DFT results

According to r2SCAN meta-GGA, CuAsS2 (No. 62) has a calculated least direct gap of 0.45 eV. According to HSE06 hybrid DFT, the indium selenide InSe3 (No. 1) has a calculated least direct gap of 1.74 eV, a density of 4.54 g/cm³ and an energy above competing phases of 50 meV/atom. At the HSE06 hybrid DFT level, zinc-blende ZnSe (F-43m) shows a calculated least direct gap of 2.48 eV and a calculated band gap with spin-orbit coupling of 2.34 eV. Measurements on ZnSe (F-43m) find a band gap of 2.7 eV (p-type) and a band gap of 2.8 eV (0 K). At the HSE06 hybrid DFT level, sulvanite-type Cu3TaS4 (P-43m) shows a calculated least direct gap of 3.44 eV. At the HSE06 hybrid DFT level, the copper cadmium aluminum telluride CuCdAlTe3 (No. 9) shows a calculated least direct gap of 1.74 eV, a density of 5.40 g/cm³ and an energy above competing phases of 15 meV/atom. According to HSE06 hybrid DFT, tetragonal zircon BVO has a calculated least direct gap of 3.87 eV, a density of 6.28 g/cm³ and an energy above competing phases of -62 meV/atom. Experimentally, BiVO4 (I41/amd) has a density of 6.25 g/cm³ (dreyerite, X-ray). According to r2SCAN meta-GGA, zirconium dioxide (No. 137) has a calculated least direct gap of 4.71 eV. Measurements on ZrO2 (tetragonal, P42/nmc) find a smallest direct gap of 5.87 eV (film, nanostructure, 5 nm layers in Al2O3 nanolaminate, Al2O3 absorption subtracted, optical transmission and reflection). According to HSE06+D3, the sodium tin nitride NaSnN (No. 186) has a calculated least direct gap of 2.49 eV, a calculated band gap with spin-orbit coupling of 1.98 eV, a density of 5.25 g/cm³ and an energy above competing phases of 17 meV/atom. According to HSEsol, the zinc tantalum oxide ZnTaO3 (No. 162) has a calculated least direct gap of 2.90 eV, a density of 6.36 g/cm³ and an energy above competing phases of 122 meV/atom. At the r2SCAN+U level, the copper mercury manganese oxide CuHgMn2O6 (No. 2) shows a calculated least direct gap of 1.15 eV and a calculated band gap with spin-orbit coupling of 1.14 eV. At the HSE06 hybrid DFT level, the bismuth tin telluride Bi2SnTe4 (No. 166) shows a calculated least direct gap of 0.66 eV. At the HSE06 hybrid DFT level, ordered Mg0.4Cd0.2Zn0.4S (No. 119) shows a calculated least direct gap of 3.43 eV. At the HSE06 hybrid DFT level, MgSc2O4 (Cmce) shows a calculated least direct gap of 5.25 eV, a density of 3.67 g/cm³ and an energy above competing phases of 244 meV/atom. According to HSE06 hybrid DFT, the cesium beryllium oxide Cs2BeO2 (No. 14) has a calculated least direct gap of 4.18 eV. At the HSE06 hybrid DFT level, Au2BaGeSe4 (No. 20) shows a calculated least direct gap of 1.30 eV. At the r2SCANh level, magnesium boron nitride (No. 194) shows a calculated least direct gap of 2.51 eV, a density of 2.42 g/cm³ and an energy above competing phases of 19 meV/atom. As measured, it has a density of 2.39 g/cm³ (hexagonal, Mg3BN3(I), low-pressure phase). According to HSEsol, rhombohedral Al4C3 (R-3m) has a calculated least direct gap of 2.86 eV, a density of 3.02 g/cm³ and an energy above competing phases of -183 meV/atom. Experiment gives Al4C3 (R-3m) a density of 2.99 g/cm³ (hexagonal). According to r2SCANh, garnet-type Ga3Na3Te2O12 has a calculated least direct gap of 3.88 eV, a density of 5.13 g/cm³ and an energy above competing phases of -35 meV/atom. According to HSE06 hybrid DFT, the cadmium beryllium telluride CdBe4Te5 (No. 82) has a calculated least direct gap of 3.30 eV. At the HSE06 hybrid DFT level, ordered MgTe0.25Se0.75 (No. 160) shows a calculated least direct gap of 2.46 eV. According to HSE06 hybrid DFT, MgIn2S4 (Imma) has a calculated least direct gap of 1.98 eV and a calculated band gap with spin-orbit coupling of 1.98 eV. At the HSE06 hybrid DFT level, Ca5Nb4O15 (P-3c1) shows a calculated least direct gap of 4.76 eV, a density of 4.54 g/cm³ and an energy above competing phases of 9 meV/atom. At the HSE06 hybrid DFT level, Al2ZnGeN4 (No. 121) shows a calculated least direct gap of 4.27 eV. At the r2SCAN+U level, the gold vanadium oxide Au2V2O7 (No. 2) shows a calculated least direct gap of 0.15 eV and a calculated band gap with spin-orbit coupling of 0.10 eV. At the HSE06 hybrid DFT level, VO2 (C2) shows a calculated least direct gap of 2.23 eV, a density of 4.03 g/cm³ and an energy above competing phases of -35 meV/atom. In experiments on VO2 (P21/c), the density is 4.65 g/cm³ (specific gravity). According to HSE06 hybrid DFT, ordered ZnSe0.8S0.2 (No. 160) has a calculated least direct gap of 2.40 eV and a calculated band gap with spin-orbit coupling of 2.26 eV. Experimentally, ZnSe0.8S0.2 (P63mc) has a band gap of 2.84 eV (nanostructure, UV-vis absorption edge). According to HSE06 hybrid DFT, the silver titanium telluride Ag2TiTe3 (No. 12) has a calculated least direct gap of 0.90 eV and a calculated band gap with spin-orbit coupling of 0.63 eV. According to r2SCANh, the hafnium tin oxide HfSnO4 (No. 65) has a calculated least direct gap of 4.01 eV, a calculated band gap with spin-orbit coupling of 4.02 eV, a density of 8.15 g/cm³ and an energy above competing phases of 27 meV/atom. According to r2SCAN+U, KMnC2O6 (No. 2) has a calculated least direct gap of 1.62 eV. According to HSEsol, Rb2Te3 (Pnma) has a calculated least direct gap of 1.56 eV, a calculated band gap with spin-orbit coupling of 1.30 eV, a density of 4.65 g/cm³ and an energy above competing phases of -28 meV/atom. According to HSE06 hybrid DFT, HgMoO4 (C2/c) has a calculated least direct gap of 3.74 eV. At the HSEsol level, sphalerite (zinc sulphide) shows a calculated least direct gap of 3.29 eV, a density of 4.19 g/cm³ and an energy above competing phases of -574 meV/atom. When ZnS (F-43m) is measured, the band gap is 3.6 eV (sphalerite, at Γ) and the density is 4.09 g/cm³ (α, cubic, 293 K).